Within HSE, VY₂O₅ (space group #62) is found to have a calculated Eg (direct) of 3.41 eV, a density of 4.87 g/cm3 and a decomposition energy (negative if stable) of -16 meV/atom.
Within r2SCAN+rVV10, α-FeC₂O₄·2H₂O is found to have a largest atomic magnetic moment of 3.45 μ_B, a μ0M of 0.00 T and an energy of the lowest non-ferromagnetic order relative to the ferromagnetic state of -5 meV per magnetic atom.
The (311) face of full-Heusler TiRu₂Ge was studied in r²SCAN, where its surface energy σ equals 2.85 J/m².
Within r2SCAN+rVV10, LiMgAuSn (space group F-43m) is found to have a G of 20.9 GPa and an E-modulus of 57 GPa.
Within r²SCAN, RhSn (space group Pnma) is found to have a bulk modulus of 130 GPa.
Within HSE06+D3, Tl₂CN₂ (space group #2) is found to have a calculated Eg (direct) of 2.54 eV, a density of 7.53 g/cm3 and a decomposition energy (negative if stable) of 196 meV/atom.
Within r2SCAN+rVV10, the (0001) face of Bi₂Sr₂S₅ (space group #164) is found to have an ionization potential of 6.91 eV.
TaMn2B4 (space group Immm) was studied in r²SCAN, where its largest atomic magnetic moment equals 2.35 μ_B, its μ0M equals 0.88 T, its abs(P(EF)) equals 20 % and its energy of the lowest non-ferromagnetic order relative to the ferromagnetic state equals 61 meV per magnetic atom.
AlCd₂AgSe₄ (space group #121) was studied in r²SCAN, where its E_form equals -0.75 eV/atom.
Within r²SCAN, Ti6O (space group P-31c) is found to have a bulk modulus of 141 GPa.
MgBa₂H₆ (space group #164) was studied in HSE, where its calculated Eg (direct) equals 3.97 eV.
MnCaSi₂O₆ (space group #15) was studied in r2SCAN+U, where its bulk modulus equals 107 GPa. In experiments on MnCaSi2O6 (C2/c), the bulk modulus is 97.3 GPa (single crystal, high-pressure single-crystal X-ray diffraction).
RuCaO₄ (space group #2) was studied in r²SCAN, where its largest atomic magnetic moment equals 0.80 μ_B, its μ0M equals 0.00 T and its energy of the lowest non-ferromagnetic order relative to the ferromagnetic state equals -17 meV per magnetic atom.
Within r²SCAN, NbScN₂ (space group #166) is found to have a total magnetic moment per atom of 0.00 Bohr magnetons per atom.
Within AMSET (on r2SCAN's bands), MgSiAsP (space group Cc) (light: lamp, lifetime: 1, gap: HSE06, bands: semilocal) is found to have a μn in the cell of 394.8 cm2/V·s and a hole mobility in the cell of 277.7 cm2/V·s.
rock-salt BiY was studied in r2SCAN+D4, where its G equals 37 GPa and its E-modulus equals 92 GPa.
The (001) surface of Ca2MnO4 (space group I4/mmm) was studied in r²SCAN, where its surface energy σ equals 0.94 J/m².
The (112̄1) face of In₃Ir₂Ba (space group #191) was studied in r2SCAN+rVV10, where its workfunction equals 3.28 eV.
Within optB86b-vdW, Bi₃Pt₂Sb (space group #4) is found to have a total magnetic moment per atom of 0.00 Bohr magnetons per atom.
ordered LiIn₀.₅Al₀.₅Te₂ (space group #82) was studied in r2SCAN+rVV10, where its E_form equals -0.79 eV/atom.
Within r²SCAN, the (010) face of Ta₂Ca₂O₇ (space group #63) is found to have an ionization potential of 5.86 eV.
Within GGA-PBEsol, PdMn₂B (space group #63) is found to have a largest atomic magnetic moment of 1.83 μ_B, a μ0M of 0.00 T, an abs(P(EF)) of 0.00 % and an energy of the lowest non-ferromagnetic order relative to the ferromagnetic state of -63 meV per magnetic atom.
LiInS2 (space group Pna21) was studied in r²SCAN, where its total magnetic moment per atom equals 0.00 Bohr magnetons per atom.
Ga₃CuNi₄ (space group #123) was studied in r²SCAN, where its E_form equals -0.30 eV/atom.
ordered ZnSe₀.₇₅S₀.₂₅ (space group #215) was studied in HSE, where its total magnetic moment per atom equals 0.00 Bohr magnetons per atom.
Mn₈Ba₈O₂₃ (space group #38) was studied in r2SCAN+U, where its energy lowering from the most stable collinear to a spiral spin structure equals 0.0 meV per magnetic atom, its relative reduction in the energy cost of a spin twist due to competing magnetic couplings equals 15 %, its deviation from collinearity of the nearest mutually rotated spins in the spin spiral equals 0.00 deg and its twist rate of the spin spiral equals 0 ° per nm.
Within r²SCAN, KAlSi3O8 (space group P-1) is found to have an average volume per atom of 14.0 A^3/atom.
Within r²SCAN, the (150) surface of LaSnBi (space group Cmcm) is found to have a surface energy σ of 0.75 J/m².
HgK₂SiTe₄ (space group #121) was studied in r2SCAN+rVV10, where its density equals 5.22 g/cm3, its decomposition energy (negative if stable) equals -21 meV/atom and its cohesive energy equals 2.83 eV/atom.
Within HSE, Bi₃SbS₆ (space group #11) is found to have a calculated band-gap energy of 2.06 eV.
Ni₂Sc₇Te₂ (space group #44) was studied in r²SCAN, where its energy release (−ΔE) on reactive uptake of H₂ equals 2.24 eV per molecule and its relative mass taken up as H₂ in the first step equals 0.59 %.
GaFe₆ (space group #166) was studied in r²SCAN, where its average volume per atom equals 11.9 A^3/atom.